{"formula": "Pd7Fe", "sg": "Fm-3m", "xc": "MACE-MPA-0 (machine-learned potential)", "longitudinal speed of sound in a polycrystal [km/s]": 4.743, "transverse speed of sound in a polycrystal [km/s]": 2.430, "elastic Debye temperature [K]": 327.4}
{"formula": "ZrSn5N8", "sg": "R-3m", "xc": "DFT (PBEsol)", "mean electron effective mass [electron masses]": 0.12}
{"formula": "CdZn₄Se₄Te", "sg": "#8", "xc": "DFT (PBEsol)", "hole mass (harmonic mean over directions) [m_e]": 0.197, "shear modulus (Hill average) [GPa]": 24.45, "Young's modulus (Hill average) [GPa]": 64.37, "Poisson's ratio (Hill average)": 0.317, "longitudinal speed of sound in a polycrystal [km/s]": 4.054}
{"formula": "BaCaTe₂", "sg": "#123", "xc": "r²SCAN0", "calculated smallest direct gap [eV]": 3.227}
{"formula": "coesite (SiO₂)", "sg": "#15", "case": "ε_biax = -1% in the (010) plane", "xc": "r2SCAN meta-GGA", "energy relative to the unstrained cell [meV/atom]": 1.796, "mean in-plane stress, positive in tension [GPa]": -2.519}
{"formula": "TiVPd2Si4", "sg": "P4/mmm", "xc": "DFT (PBEsol)", "bulk modulus [GPa]": 173}
{"formula": "CuAgIn₂Se₄", "sg": "#82", "xc": "DFT-LDA", "highest zone-centre vibration of the computed cell [cm⁻¹]": 218.2}
{"formula": "Sc₂YAl₂N₅", "sg": "#160", "xc": "r2SCAN meta-GGA", "volume [Å³ per atom]": 10.8}
{"formula": "rhombohedral KNbO₃", "sg": "#160", "xc": "MS2", "volume [Å³ per atom]": 13.1, "measured": "KNbO3 (P4mm): volume = 12.98 Å³/atom (diffraction)"}
{"formula": "Sc2S2Se", "sg": "R-3m", "xc": "vdW-DF-cx", "lowest optical phonon at the zone centre (negative if imaginary) [cm⁻¹]": 86.71}
{"formula": "Ni2Al3", "sg": "P63/mmc", "xc": "r2SCAN meta-GGA", "formation energy [eV per atom]": -0.34, "measured": "Ni2Al3 (δ, P-3m1): formation enthalpy = -282.6 kJ/mol"}
{"formula": "Sc2TiN3", "sg": "Immm", "case": "on the lattice of Sc2ZrN3", "xc": "r2SCAN meta-GGA", "remark": "without LO-TO splitting", "highest zone-center phonon frequency [cm⁻¹]": 530}
{"formula": "PtTe", "sg": "#63", "xc": "DFT (PBEsol)", "lattice constant a [Å]": 4.222, "lattice constant b [Å]": 7.327, "lattice constant c [Å]": 5.533, "density [g/cm³]": 12.52, "mean distance to the nearest neighbour [Å]": 2.785, "mean distance from Pt to its 8 nearest neighbours [Å]": 2.795}
{"formula": "InGa₃P₂Sb₂", "sg": "#156", "case": "+3% biaxial (0001) strain at constant perpendicular cell length", "xc": "PET-OMat-S (machine-learned potential)", "lowest optical phonon at the zone centre (negative if imaginary) [cm⁻¹]": 37.12}
{"formula": "RbLiGa₂S₄", "sg": "#82", "xc": "r2SCAN meta-GGA", "density [g/cm³]": 3.142, "mean distance to the nearest neighbour [Å]": 2.440, "lattice constant a [Å]": 6.537, "lattice constant c [Å]": 8.908, "mean distance from the Rb site to its 4 nearest neighbours [Å]": 3.096}
{"formula": "Ta₅Cr", "sg": "#123", "xc": "HSE06 hybrid DFT", "density of states within about 0.2 eV of the Fermi level [states/eV per atom]": 0.991}
{"formula": "MgHfP₂", "sg": "#166", "xc": "r²SCAN+SOC", "density of states within about 0.4 eV of the Fermi level [states/eV per atom]": 0.132}
{"formula": "HgZn₃STe₃", "sg": "#156", "xc": "MACE-MPA-0 (machine-learned potential)", "bulk modulus [GPa]": 44}
{"formula": "SrMgAsCl", "sg": "#160", "xc": "r2SCAN meta-GGA", "mean electron effective mass [electron masses]": 0.25}
{"formula": "KAgC2", "sg": "P4/mmm", "case": "-1.5% biaxial strain in the (110) plane", "xc": "HSE06 hybrid DFT", "calculated smallest direct gap [eV]": 3.557, "energy relative to the unstrained cell [meV/atom]": 5.682, "mean in-plane stress, positive in tension [GPa]": -2.557}
{"formula": "BaLaIr2Ge2", "sg": "P4mm", "xc": "DFT (PBEsol)", "calculated band gap [eV]": 0.00}
{"formula": "SrMgAl3", "sg": "I-4m2", "xc": "DFT-LDA", "calculated band gap [eV]": 0.00}
{"formula": "Zr₃NiCu₂Al₃", "sg": "#189", "xc": "HSE06 hybrid DFT", "volume [Å³ per atom]": 16.3}
{"formula": "Mg₂CuAu₄", "sg": "#139", "xc": "r2SCAN meta-GGA", "density [g/cm³]": 12.07, "mean distance to the nearest neighbour [Å]": 2.779, "lattice constant a [Å]": 5.674, "lattice constant c [Å]": 7.690, "mean distance from the Cu site to its 12 nearest neighbours [Å]": 2.798}
{"formula": "Ga₄AlN₅", "sg": "#119", "case": "at p = 4 GPa", "xc": "r2SCAN meta-GGA", "lattice constant a [Å]": 3.148, "lattice constant c [Å]": 22.21, "density [g/cm³]": 5.670, "mean distance to the nearest neighbour [Å]": 1.920, "shortest distance from Al to its first shell of neighbours [Å]": 1.884, "longest distance from Al to its first shell of neighbours [Å]": 1.884}
{"formula": "ScInS₂", "sg": "#194", "case": "ε_biax = -1.5% in the (0001) plane", "xc": "DFT-LDA", "calculated smallest direct gap [eV]": 1.433}
{"formula": "CsTlIn₂I₄", "sg": "#10", "case": "uniaxial strain ε = -1% along [010]", "xc": "r2SCAN meta-GGA", "energy relative to the unstrained cell [meV/atom]": 0.114, "uniaxial stress, positive in tension [GPa]": -0.077}
{"formula": "Li₂ZnSi", "sg": "#216", "xc": "PBE0", "calculated smallest direct gap [eV]": 2.289}
{"formula": "FeGa", "sg": "P6/mmm", "xc": "HISS", "remark": "doubtful", "shear modulus (Hill average) [GPa]": 58.68, "Young's modulus (Hill average) [GPa]": 145.6, "elastic constant C11 [GPa]": 220.6, "elastic constant C12 [GPa]": 54.67, "elastic constant C13 [GPa]": 19.61, "elastic constant C33 [GPa]": 214.7}
{"formula": "CsNaCdS₂", "sg": "#119", "xc": "r2SCAN meta-GGA", "calculated smallest direct gap [eV]": 2.227}
{"formula": "BaSr₂Ca₃Mg₆", "sg": "#12", "xc": "SevenNet-0 (machine-learned potential)", "formation energy [eV per atom]": -0.05}
{"formula": "FrNiH", "sg": "#63", "xc": "HSE06 hybrid DFT", "shear modulus (Hill average) [GPa]": 6.07, "Young's modulus (Hill average) [GPa]": 16.38, "Poisson's ratio (Hill average)": 0.348, "longitudinal speed of sound in a polycrystal [km/s]": 2.021, "transverse speed of sound in a polycrystal [km/s]": 0.976, "elastic Debye temperature [K]": 112.4}